Calculated properties

Within r²SCAN, rhombohedral Hf2Zr2C3N [R-3m] (+1% biaxial strain parallel to (0001)) is found to have a lattice constant a of 3.320 Å, a lattice constant c of 32.05 Å, a density of 9.601 g/cm³, a mean distance to the nearest neighbour of 2.300 Å, a shortest distance from N to its first shell of neighbours of 2.350 Å and a longest distance from N to its first shell of neighbours of 2.350 Å.
Within GGA-PBE, R8 silicon [R-3] (+2% biaxial strain parallel to (0001)) is found to have a lattice constant a of 9.629 Å, a lattice constant c of 5.603 Å, a density of 2.488 g/cm³, a mean distance to the nearest neighbour of 2.382 Å, a shortest distance from Si to its first shell of neighbours of 2.370 Å and a longest distance from Si to its first shell of neighbours of 2.430 Å. In the lab, unstrained Si (α) shows a density of 2.33 g/cm³ (298 K).
Within LDA, trigonal ordered GaP0.5As0.5 [P3m1] (under uniaxial strain of +0.8% in the [0001] direction) is found to have a lattice constant a of 3.871 Å, a lattice constant c of 19.35 Å, a density of 4.866 g/cm³, a mean distance to the nearest neighbour of 2.377 Å, a shortest distance from Ga to its first shell of neighbours of 2.355 Å and a longest distance from Ga to its first shell of neighbours of 2.447 Å.
hexagonal ScNbFe4 [P-6m2] was studied in GGA-PBE, where its lattice constant a equals 4.876 Å, its lattice constant c equals 7.925 Å, its density equals 7.352 g/cm³, its mean distance to the nearest neighbour equals 2.556 Å, its shortest distance from Fe to its first shell of neighbours equals 2.405 Å and its longest distance from Fe to its first shell of neighbours equals 2.471 Å.
monoclinic VW3MoC4N [Cm] (under uniaxial strain of +1.5% in the [100] direction) was studied in r²SCAN, where its lattice constant a equals 12.46 Å, its lattice constant b equals 2.882 Å, its lattice constant c equals 5.717 Å, its density equals 12.36 g/cm³, its mean distance to the nearest neighbour equals 2.162 Å and its shortest distance from Mo to its first shell of neighbours equals 2.168 Å.
Within PBE+U, AgNiNbO4 [P4322] is found to have a lattice constant a of 6.343 Å and a lattice constant c of 8.976 Å.
A 2D slab of BiTeCl (bismuth telluride chloride) was studied in GGA-PBEsol, where its lattice constant a equals 4.215 Å, its mean distance to the nearest neighbour equals 2.945 Å, its height between the outermost atoms equals 3.370 Å, its shortest distance from Te to its first shell of neighbours equals 3.010 Å and its longest distance from Te to its first shell of neighbours equals 3.010 Å.
Cd3SeTe2 [C222] (-4.5% biaxial strain in the (100) plane) was studied in r²SCAN, where its lattice constant a equals 4.776 Å, its lattice constant b equals 7.270 Å, its lattice constant c equals 9.804 Å, its density equals 6.550 g/cm³, its mean distance to the nearest neighbour equals 2.738 Å and its shortest distance from Se to its first shell of neighbours equals 2.681 Å.
Within r²SCAN, orthorhombic TaPt3 [Pmmn] (-3% biaxial strain parallel to (001)) is found to have a lattice constant a of 4.452 Å, a lattice constant b of 5.404 Å, a lattice constant c of 5.045 Å, a density of 20.96 g/cm³, a mean distance to the nearest neighbour of 2.698 Å and a shortest distance from Pt to its first shell of neighbours of 2.694 Å. As measured, TaPt3 (Pmmn) has a = 4.56, b = 5.538, c = 4.874 Å (diffraction, on the paper's own axes).
tetragonal PtNiGa2 [P4/mmm] (-1.2% biaxial strain parallel to (001)) was studied in GGA-PBEsol, where its lattice constant a equals 2.980 Å, its lattice constant c equals 5.983 Å, its density equals 12.29 g/cm³, its mean distance to the nearest neighbour equals 2.548 Å, its shortest distance from Ni to its first shell of neighbours equals 2.509 Å and its longest distance from Ni to its first shell of neighbours equals 2.509 Å.
Within r²SCAN, Ga2BP3 [Imm2] is found to have a lattice constant a of 3.608 Å, a lattice constant b of 10.89 Å, a lattice constant c of 5.211 Å, a density of 3.945 g/cm³, a mean distance to the nearest neighbour of 2.113 Å and a shortest distance from B to its first shell of neighbours of 1.978 Å.
Within GGA-PBEsol, orthorhombic PtCu [Pmmn] is found to have a lattice constant a of 2.682 Å, a lattice constant b of 3.772 Å, a lattice constant c of 5.290 Å, a density of 16.05 g/cm³ and a mean distance to the nearest neighbour of 2.561 Å. Measurements on PtCu (hongshiite, R-3m) find a density of 15.63 g/cm³.